Calculated properties

## rhombohedral NaLiTaNbO6 (R3)
DFT-PBEsol results
mean high-frequency relative permittivity: 4.118
long-wavelength index of refraction (isotropic average): 2.029
extraordinary minus ordinary refractive index: -0.391

## SnSiO4 (Pmn21)
DFT-PBE results
mean high-frequency relative permittivity: 4.139

## Lu2O3 (R-3c)
DFT-PBEsol results
mean high-frequency relative permittivity: 4.349
long-wavelength index of refraction (isotropic average): 2.085
extraordinary minus ordinary refractive index: -0.065
expt.: Lu2O3 (Ia-3): electronic permittivity = 4, refractive index = 1.93 (ceramic, at 532 nm)

## trigonal Cs2TiF6 (P-3m1)
DFT-PBEsol results
mean high-frequency relative permittivity: 2.495

## rhombohedral ScInO3 (R3c)
DFT-PBEsol results
mean high-frequency relative permittivity: 4.800
long-wavelength index of refraction (isotropic average): 2.191
extraordinary minus ordinary refractive index: -0.069

## orthorhombic Be2Cd2Se3Te (Pmm2)
DFT-PBE results
remark: doubtful
mean high-frequency relative permittivity: 7.475
long-wavelength index of refraction (isotropic average): 2.734

## tetragonal ZnF2
DFT (r2SCAN) results
mean high-frequency relative permittivity: 2.417
long-wavelength index of refraction (isotropic average): 1.555
extraordinary minus ordinary refractive index: 0.032
expt.: refractive index = 1.497 (rutile, single crystal)

## cubic Rb2NiF6 (Fm-3m)
DFT-PBEsol results
mean high-frequency relative permittivity: 2.357

## vacancy-ordered double perovskite K2HfCl6
DFT-PBE results
mean high-frequency relative permittivity: 2.760
long-wavelength index of refraction (isotropic average): 1.661
extraordinary minus ordinary refractive index: 0.000

## trigonal HfSiC2 (P3m1)
DFT-PBEsol results
remark: doubtful
mean high-frequency relative permittivity: 14.24

## orthorhombic ordered Mg0.5Zn0.5O (Pmc21)
DFT-PBE results
mean high-frequency relative permittivity: 3.692

## tetragonal K2NaSbS4 (I-42m)
DFT (r2SCAN) results
mean high-frequency relative permittivity: 3.868
long-wavelength index of refraction (isotropic average): 1.967
extraordinary minus ordinary refractive index: 0.020

## monoclinic ScIn2Cu3O6 (C2/m)
DFT-PBEsol results
remark: doubtful
mean high-frequency relative permittivity: 5.646
long-wavelength index of refraction (isotropic average): 2.376

## cubic ordered Na1.5Li0.5O (Pn-3m)
DFT-PBEsol results
mean high-frequency relative permittivity: 3.152
long-wavelength index of refraction (isotropic average): 1.775
extraordinary minus ordinary refractive index: 0.000

## trigonal TiO2 (P3221)
DFT-PBE results
mean high-frequency relative permittivity: 3.658
long-wavelength index of refraction (isotropic average): 1.913
extraordinary minus ordinary refractive index: 0.036
expt.: TiO2 (phase not stated): refractive index = 2.58; TiO2 (rutile, P42/mnm): electronic permittivity = 7.37 (weighted mean over directions), size of the birefringence = 0.287 (at 589 nm)

## cubic BaPbSn2O6 (Fm-3m)
DFT-PBEsol results
remark: doubtful
mean high-frequency relative permittivity: 5.607

## cubic PbTiO3 (Pm-3m)
DFT-PBE results
mean high-frequency relative permittivity: 8.537
long-wavelength index of refraction (isotropic average): 2.922
extraordinary minus ordinary refractive index: 0.000
expt.: PbTiO3 (P4mm): electronic permittivity = 7 (300 K), refractive index = 2.668 (ceramic, at 633 nm)

## trigonal InAl2P2As (P3m1)
DFT (LDA) results
mean high-frequency relative permittivity: 9.508

## monoclinic SnPbI4 (P2/m)
PBE+D3(BJ) results
mean high-frequency relative permittivity: 6.642
long-wavelength index of refraction (isotropic average): 2.577

## cubic Sr2ZrSnO6 (Fm-3m)
DFT-PBEsol results
mean high-frequency relative permittivity: 4.311
long-wavelength index of refraction (isotropic average): 2.076
extraordinary minus ordinary refractive index: 0.000

## HfSiO4 (I41/amd)
DFT-PBEsol results
mean high-frequency relative permittivity: 3.969
long-wavelength index of refraction (isotropic average): 1.992
extraordinary minus ordinary refractive index: 0.058
expt.: HfSiO4 (phase not stated): electronic permittivity = 3.8

## β-Ge3N4 (P63/m)
DFT-PBE results
mean high-frequency relative permittivity: 5.259
long-wavelength index of refraction (isotropic average): 2.293
expt.: Ge3N4 (Fd-3m): refractive index = 2.4 (Brillouin scattering combined with laser ultrasonics)

## hexagonal NaO (P-62m)
DFT-PBEsol results
mean high-frequency relative permittivity: 2.506
long-wavelength index of refraction (isotropic average): 1.583

## LaYO3 (P21/m)
DFT-PBE results
mean high-frequency relative permittivity: 4.609
long-wavelength index of refraction (isotropic average): 2.147